Simulation summary

When SrAg2GeS4 (I222, no. 23) is calculated with optB88-vdW, the computed bandgap is 0.35 eV. In experiments on SrAg2GeS4 (tetragonal Ag2BaGeS4 type, I-42m), the band gap is 1.73 eV (powder, diffuse reflectance).
We ran r2SCAN on MnSe (manganese monoselenide) (Pmm2, no. 25) and found that its lattice constant a is 3.776 Å, its unit-cell parameter b is 11.57 Å and its cell parameter along the c axis is 6.535 Å.
We ran r2SCAN on Hf5TiCo4Li6 (Amm2, no. 38) and found that its Ti–neighbour distance averaged over the 12 closest atoms is 2.846 Å.
We ran optB88-vdW on the Sc4Rh2NiGa(10-10) surface (R-3m, no. 166) (6.5 Å slab) and found that its average DOS within approximately ±0.2 eV of the Fermi level is 0.777 states/eV per atom.
When SrBi2O6 (P-31m, no. 162) is calculated with HSE06, the lattice constant a is 5.541 Å and the cell parameter along the c axis is 5.393 Å. Experimentally, it has a = 5.541, c = 5.34 Å (diffraction).
When a neutral Pt vacancy in CaPt3Al2 (P6/mmm) (36-atom cell, from the pure elements) is calculated with HSE06 (remark: doubtful: it includes the strain energy of another functional's geometry), the energy of formation is 2.75 eV.
We ran WC on Hf5RuZn4 (P4/mmm, no. 123) and found that its computed energy gap between occupied and unoccupied states is 0.000 eV.
When the point defect V_Rh× in RhPtNiAl3 (P4mm, no. 99) (calculated in a cell of 24 atoms) is calculated with PBEsol, the average DOS within approximately ±0.4 eV of the Fermi level is 0.419 states/eV per atom.
When a thin film exposing the (11-20) face of Mg2PbS3 (film thickness ~8 Å, plane indexed on the ordered lattice, Hg replacing the outermost Pb atoms) is calculated with HSE03, the EA is 4.84 eV.
We ran HSE06 on Se substituting for N in HfN (P63/mmc) (1 in 24) and found that its average DOS within approximately ±0.4 eV of the Fermi level is 0.210 states/eV per atom.
We ran PBEsol on the (101) surface of TaNb2Mo3 (P4/mmm) (6.1 Å film) and found that its computed bandgap is 0.00 eV.
When the point defect Pd_Cu in AgCuIn4 (Fmmm, no. 69) (1/4 substitution) is calculated with r2SCAN, the average DOS within approximately ±0.4 eV of the Fermi level is 0.366 states/eV per atom.
We ran HSE06 on SrMgAlSi3 (P3m1) and found that its computed bandgap is 0.00 eV.
When GaAl3AsSb3 (P3m1, no. 156) is calculated with r2SCAN, the lattice constant a is 4.276 Å and the cell parameter along the c axis is 14.08 Å.
When the AgCuAl2Se4(100) surface (I-42m, no. 121) (5.6 Å slab) is calculated with r2SCAN+D3(BJ), the EA is 4.67 eV.
We ran PBEsol on the LaNiGe(11-20) surface (P6_3/mmc, no. 194) (8.2 Å slab) and found that its surface energy per unit area is 1.41 J/m2.
We ran TM on the (010) surface of La2Cu2O5 (Pbam) (10.4 Å film) and found that its average DOS within approximately ±0.2 eV of the Fermi level is 0.317 states/eV per atom.
When BaSn2Ge (I-42m) is calculated with r2SCAN, the bulk elastic modulus is 39 GPa.
When the point defect S_N in Sc3SnCN (P-3m1, no. 164) (1/6 substitution) is calculated with HSE06 (remark: doubtful: it includes the strain energy of another functional's geometry), the substitution energy is 0.57 eV.
We ran r2SCAN on a neutral Ga-on-Ni antisite in LaRh2NiGa4 (R-3m) (32-atom cell) and found that its average DOS within approximately ±0.4 eV of the Fermi level is 0.465 states/eV per atom.
When the HfPd2In(110) surface (P4/mmm, no. 123) (4.7 Å slab) is calculated with PBEsol+DMFT, the largest lasting magnetic moment of any d shell in the paramagnetic regime is 0.022 μB, the maximum instantaneous local moment of a d shell is 0.778 μB and the mass enhancement m*/m is 1.010.
When MgZnPt3Si (R3m, no. 160) is calculated with HSE06, the average DOS within approximately ±0.4 eV of the Fermi level is 0.189 states/eV per atom.
We ran HSEsol on the HfTaSi(001) surface (I4/mmm, no. 139) (21.7 Å slab) (remark: doubtful: it includes the strain energy of another functional's geometry) and found that its surface energy per unit area is 2.21 J/m2.
When the Sc2Cu2In(101) surface (P4/mbm, no. 127) (12.3 Å slab) is calculated with PBEsol, the work function φ is 3.41 eV.
We ran rev-vdW-DF2 on Hf3Zr3In (P63/m) and found that its average DOS within approximately ±0.4 eV of the Fermi level is 1.038 states/eV per atom.
When the Sc2CoIn(110) surface (P4/mmm, no. 123) (8.9 Å slab) is calculated with vdW-DF2 (remark: doubtful), the work function φ is 4.08 eV.
When a (100) film of SrScSn (about 7 Å thick (on the ordered crystal's own axes), with Zr for the outermost Sc) is calculated with HSE06, the average DOS within approximately ±0.2 eV of the Fermi level is 0.874 states/eV per atom.
When the point defect Li_Cu (site 3 of 4) in Mg3Cu8Zn (Cm, no. 8) (1/24 substitution) is calculated with LDA (remark: doubtful: it includes the strain energy of another functional's geometry), the substitution energy is 0.24 eV.
We ran LDA on CrIr5 (Amm2, no. 38) and found that its average DOS within approximately ±0.4 eV of the Fermi level is 0.920 states/eV per atom.
When the point defect Ag_Se× in AgCu2SbSe4 (I-42m, no. 121) (32 atoms per supercell, pure elements as reference) is calculated with HSE06 (remark: doubtful: it includes the strain energy of another functional's geometry), the energy of formation is 1.50 eV.
When the Ti2SnN(11-20) surface (R3m, no. 160) (7.7 Å slab) is calculated with PBEsol, the average DOS within approximately ±0.2 eV of the Fermi level is 0.653 states/eV per atom.
We ran PBEsol on the point defect Co_Cr in CrMnPd6 (P4/mmm, no. 123) (1/4 substitution) and found that its substitution energy is 0.43 eV.